Computed values

Within r²SCAN, rhombohedral RbCeS2 (space group R-3m) (+1.2% [1-100] uniaxial strain) is found to have a largest spin moment on one atom of 0.999 μB, an energy relative to the unstrained cell of 0.869 meV/atom and a uniaxial stress, positive in tension of 0.774 GPa. Within HISS, rhombohedral KErTe2 (space group R-3m) is found to have a largest spin moment on one atom of 3.013 μB. Within r2SCAN+D3(BJ), rhombohedral MgVI4 (space group R-3m) is found to have a largest spin moment on one atom of 2.823 μB. Within HSE06, tetragonal MoFe2ScN (space group P4/mmm) (remark: not the ground state) is found to have a largest spin moment on one atom of 2.618 μB. Within LDA+U, tetragonal AgCuAsO4 (space group I-4) (sheared by +4.5% between the [100] and [001] axes) is found to have a largest spin moment on one atom of 0.577 μB, an energy relative to the unstrained cell of 1.621 meV/atom and a shear stress of 0.906 GPa. rhombohedral Mn2YBiO6 (space group R3) was studied in PBEsol+U, where its largest spin moment on one atom equals 4.146 μB. Within HSE06, trigonal InPbCrF6 (space group P3) is found to have a largest spin moment on one atom of 2.607 μB. Within HSE06, cubic Ca2ZrMnO6 (space group Fm-3m) (remark: not the ground state) is found to have a largest spin moment on one atom of 2.669 μB. triclinic Sr2LaRuO6 (space group P-1) was studied in GGA-PBEsol (remark: not the ground state), where its largest spin moment on one atom equals 1.682 μB. LiRuF6 (space group P312) was studied in SCAN, where its largest spin moment on one atom equals 2.174 μB. triclinic MoN2F4 (space group P-1) (pressure: 2 GPa) was studied in PBEsol+SOC, where its largest spin moment on one atom equals 1.701 μB and its largest orbital moment on one atom, in size equals 0.167 μB. rhombohedral CaNi4O8 (space group R-3m) was studied in mBEEF, where its largest spin moment on one atom equals 1.632 μB. rhombohedral NaGdSe2 (space group R-3m) ((0001) plane strained biaxially by -0.8%) was studied in r²SCAN, where its largest spin moment on one atom equals 7.020 μB, its energy relative to the unstrained cell equals 1.042 meV/atom and its mean in-plane stress, positive in tension equals -0.814 GPa. Within HSEsol, monoclinic Cu2CrGaO4 (space group C2/m) is found to have a largest spin moment on one atom of 2.854 μB. orthorhombic Cu2SnSiO6 (space group Pmm2) (with the lattice vectors of Cu2SnGeO6) was studied in HSE06+D3(BJ), where its largest spin moment on one atom equals 0.774 μB. double perovskite Ba2HoSbO6 ((001) plane strained biaxially by -3%) was studied in GGA-PBEsol (remark: not the ground state), where its largest spin moment on one atom equals 3.849 μB and its mean in-plane stress, positive in tension equals -11.63 GPa. Within r²SCAN, orthorhombic CaCoOS (space group Cmc21) is found to have a largest spin moment on one atom of 2.253 μB. Experimentally, CaCoOS (P63mc) has an ordered moment of 2.72 μB (for Co, 8 K, neutron powder diffraction). Within LDA, Ba2RuInO6 (space group Fm-3m) (+1.5% biaxial strain in the (111) plane, other dimensions held) (remark: not the ground state) is found to have a largest spin moment on one atom of 1.838 μB. Mg3NiO4 (space group Pm-3m) (+1.5% uniaxial strain along [110]) was studied in SCAN+rVV10, where its largest spin moment on one atom equals 1.563 μB. Within r²SCAN, trigonal HfCrSi2C4 (space group P3m1) (with the lattice vectors of HfMoSi2C4) is found to have a largest spin moment on one atom of 1.943 μB. orthorhombic BeMn2O3 (space group Imm2) (with the lattice vectors of BeZn2O3) was studied in r2SCAN+rVV10, where its largest spin moment on one atom equals 4.090 μB. rhombohedral MnCaSe2 (space group R-3m) was studied in r²SCAN (remark: not the ground state), where its largest spin moment on one atom equals 4.601 μB. Within r²SCAN, Bi2CuO4 (space group P4/ncc) (remark: not the ground state) is found to have a largest spin moment on one atom of 0.632 μB. As measured, it has an ordered moment of 0.93 μB (for Cu, 1.5 K, neutron powder diffraction). orthorhombic SmYO2Br2 (space group Imma) ((001) plane strained biaxially by +0.5%) was studied in HSE06+D3(BJ), where its largest spin moment on one atom equals 4.904 μB. Within LDA+U+SOC, half-Heusler ErPtBi ((001) plane strained biaxially by +2%) is found to have a largest spin moment on one atom of 2.799 μB. trigonal SrMoF6 (space group P312) (+1.6% (11-20) biaxial strain, out-of-plane dimension fixed) was studied in r²SCAN, where its largest spin moment on one atom equals 1.264 μB. Within LDA, monoclinic C2CuN2S2 (space group P21/c) is found to have a largest spin moment on one atom of 0.000 μB. When C2CuN2S2 (triclinic chain structure, P-1) is measured, the ordered moment is 0.3 μB (for Cu, 1.4 K, powder neutron diffraction). rhombohedral Bi2CrAlO6 (space group R3) (with the lattice vectors of Bi2CrGaO6) was studied in GGA-PBEsol, where its largest spin moment on one atom equals 2.481 μB. CaMgVI6 (space group P312) (-1% biaxial strain in the (0001) plane) was studied in r2SCAN+D3(BJ), where its largest spin moment on one atom equals 2.783 μB, its energy relative to the unstrained cell equals 1.220 meV/atom and its mean in-plane stress, positive in tension equals -0.557 GPa. Within GGA-PBEsol, tetragonal AgMn2InTe4 (space group I-42m) ((001) plane strained biaxially by -1.5%) is found to have a largest spin moment on one atom of 4.073 μB, an energy relative to the unstrained cell of 1.635 meV/atom and a mean in-plane stress, positive in tension of -0.567 GPa. Within WC, Mn2CoAl (space group F-43m) (+1.5% biaxial strain in the (110) plane) is found to have a largest spin moment on one atom of 3.075 μB. Within WC, rhombohedral AuCrS2 (space group R-3m) (+2% (10-10) biaxial strain, out-of-plane dimension fixed) is found to have a largest spin moment on one atom of 2.912 μB.